{"formula": "ordered RbKSe1.5S1.5", "sg": "Cm, no. 8", "xc": "PBE", "enthalpy of formation [eV atom⁻¹]": -0.79}
{"formula": "hexagonal gallium nitride", "xc": "PET-OMat-S (machine-learned potential)", "enthalpy of formation [eV atom⁻¹]": -0.52, "measured": "formation enthalpy -37.7 kcal/mol (standard heat of formation extracted from N2 equilibrium pressure curve, equilibrium N2 pressure)"}
{"formula": "SnTiSi2O8", "sg": "Cmmm, no. 65", "xc": "r2SCAN", "enthalpy of formation [eV atom⁻¹]": -2.62}
{"formula": "BiAs3Se2Te4", "sg": "Imm2, no. 44", "xc": "PBEsol", "enthalpy of formation [eV atom⁻¹]": 0.03}
{"formula": "ZnGeO2", "sg": "Cmc2_1, no. 36", "xc": "rev-vdW-DF2", "enthalpy of formation [eV atom⁻¹]": -1.32}
{"formula": "Cd2ZnF6 (cadmium zinc fluoride)", "sg": "Immm, no. 71", "xc": "rev-vdW-DF2", "enthalpy of formation [eV atom⁻¹]": -2.26}
{"formula": "cesium tetrabromomercurate", "sg": "P2_1, no. 4", "xc": "r2SCAN", "remark": "doubtful: it includes the strain energy of another functional's geometry", "enthalpy of formation [eV atom⁻¹]": -1.57}
{"formula": "ZrSnS4 (zirconium tin sulfide)", "sg": "P-3m1, no. 164", "xc": "rev-vdW-DF2", "enthalpy of formation [eV atom⁻¹]": -1.13}
{"formula": "LaCeB8C4", "sg": "I4/mmm, no. 139", "xc": "LDA", "enthalpy of formation [eV atom⁻¹]": 0.00}
{"formula": "Fe3TlSe3 (iron thallium selenide)", "sg": "P6_3/m, no. 176", "xc": "PET-OMat-S (machine-learned potential)", "enthalpy of formation [eV atom⁻¹]": -0.30}
{"formula": "tungsten trioxide", "sg": "Im-3, no. 204", "xc": "PBEsol", "enthalpy of formation [eV atom⁻¹]": -2.14, "measured": "WO3 (P21/c): formation enthalpy -199 kcal/mol"}
{"formula": "TiTa intermetallic", "sg": "R-3m, no. 166", "xc": "PBE", "enthalpy of formation [eV atom⁻¹]": 0.14}
{"formula": "MoAg intermetallic", "sg": "Cmmm, no. 65", "xc": "optB88-vdW", "enthalpy of formation [eV atom⁻¹]": 0.50}
{"formula": "ordered YGa1.5Al0.5N3", "sg": "P3m1, no. 156", "xc": "PET-OMat-S (machine-learned potential)", "enthalpy of formation [eV atom⁻¹]": -0.68}
{"formula": "MnFe3 intermetallic", "sg": "P-6m2, no. 187", "xc": "MACE-MPA-0 (machine-learned potential)", "enthalpy of formation [eV atom⁻¹]": 0.04}
{"formula": "ordered Hf0.5Zr0.5O2", "sg": "Pc, no. 7", "xc": "RPBE", "remark": "doubtful: it includes the strain energy of another functional's geometry", "enthalpy of formation [eV atom⁻¹]": -3.27}
{"formula": "titanium orthosilicate", "sg": "Cmmm, no. 65", "xc": "WC", "remark": "doubtful: it includes the strain energy of another functional's geometry", "enthalpy of formation [eV atom⁻¹]": -2.90}
{"formula": "erniggliite (Tl2As2SnS6)", "xc": "SevenNet-0 (machine-learned potential)", "enthalpy of formation [eV atom⁻¹]": -0.31}
{"formula": "ordered PbGe0.5Si0.5", "sg": "C2/m, no. 12", "xc": "LAK", "enthalpy of formation [eV atom⁻¹]": 0.28}
{"formula": "Y2Mn12P7 (yttrium manganese phosphide)", "sg": "P-6, no. 174", "xc": "PBE", "enthalpy of formation [eV atom⁻¹]": -0.71}
{"formula": "MnRh2NiAl4", "sg": "Cmmm", "xc": "SevenNet-l3i5 (machine-learned potential)", "enthalpy of formation [eV atom⁻¹]": -0.79}
{"formula": "ordered Ga0.75Al0.25N", "sg": "P3m1, no. 156", "xc": "PET-MAD-S 1.6 (machine-learned potential)", "enthalpy of formation [eV atom⁻¹]": -0.92}
{"formula": "SrCd2S3", "sg": "Cmmm", "xc": "PET-MAD-S 1.6 (machine-learned potential)", "enthalpy of formation [eV atom⁻¹]": -1.10}
{"formula": "AlAgCu2 intermetallic", "sg": "P2/m, no. 10", "xc": "SevenNet-l3i5 (machine-learned potential)", "enthalpy of formation [eV atom⁻¹]": -0.05}
{"formula": "KNbO3", "sg": "Amm2", "xc": "PBE", "enthalpy of formation [eV atom⁻¹]": -2.56, "measured": "formation enthalpy -1336 kJ/mol (orthorhombic perovskite, powder, 298 K, oxide melt solution calorimetry with thermochemical cycle)"}
{"formula": "Mg3SnO (magnesium tin oxide)", "sg": "Pm-3m, no. 221", "xc": "PBE", "enthalpy of formation [eV atom⁻¹]": -1.03}
{"formula": "Sc3InS3Se3", "sg": "R3m, no. 160", "xc": "PET-OMAD-S+D3(BJ) (machine-learned potential)", "enthalpy of formation [eV atom⁻¹]": -1.52}
{"formula": "Ga6PAs5", "sg": "P3m1, no. 156", "xc": "PET-OMat-S (machine-learned potential)", "enthalpy of formation [eV atom⁻¹]": -0.34}
{"formula": "ordered Hf0.5Zr0.5In3", "sg": "I4mm, no. 107", "xc": "PET-OMat-S (machine-learned potential)", "enthalpy of formation [eV atom⁻¹]": -0.15}
{"formula": "Sn4C3Ge", "sg": "R3m, no. 160", "xc": "rev-vdW-DF2", "enthalpy of formation [eV atom⁻¹]": 0.75}
{"formula": "ZrMoN2", "sg": "P-3m1", "xc": "WC", "remark": "doubtful: it includes the strain energy of another functional's geometry", "enthalpy of formation [eV atom⁻¹]": -1.22}
{"formula": "MnNiW2O8 (manganese nickel tungsten oxide)", "sg": "C2/m, no. 12", "xc": "PBE+U", "enthalpy of formation [eV atom⁻¹]": -1.98}